First-principles data

Formula, Space group, Theory, Result, expt.
BaSn2SeI4, I4/mcm, HSE06, calculated direct band gap 2.18 eV, -
CuTe2I, P21/c, HSE06+D3, calculated direct band gap 1.64 eV; ρ 6.40 g/cm^3; energy above the convex hull of competing phases -13 meV per atom, "optical gap 1.2 eV (single crystal, 298 K, spectral reflectance)"
Bi2O2ICl, P4mm, HSE06, calculated direct band gap 2.86 eV, -
GeOS, Cmc21, HSE06, calculated direct band gap 4.22 eV, -
B-tantalum(V) oxide, -, HSE06, calculated direct band gap 4.93 eV; bandgap calculated with spin–orbit coupling (SOC) 4.71 eV; ρ 8.73 g/cm^3; energy above the convex hull of competing phases 9 meV per atom, "Ta2O5 (Amm2): band gap 4.0 eV (powder, diffuse reflectance); Ta2O5 (phase not stated): band gap 3.9 eV, density 8.2 g/cm³ (given as specific gravity)"
Al6B19O30N5, Cm, HSE06, calculated direct band gap 9.06 eV, -
Rb3Zn3H2F7, Pmmm, HSE06, calculated direct band gap 4.88 eV, -
Cs2Cr2O7, C2/m, HSE06, calculated direct band gap 3.98 eV, -
LaGaO3, P4/mbm, HSE06, calculated direct band gap 4.99 eV, LaGaO3 (Pnma): band gap 4.4 eV
bismuth antimonate, P2/c, HSE06, calculated direct band gap 3.37 eV, -
Rb2CdSiTe4, I-42m, HSE06, calculated direct band gap 2.02 eV, -
thortveitite-type magnesium diarsenate, C2/m, HSE06, calculated direct band gap 5.58 eV; ρ 3.96 g/cm^3; energy above the convex hull of competing phases -4 meV per atom, "density 3.982 g/cm³ (thortveitite type, directly measured density)"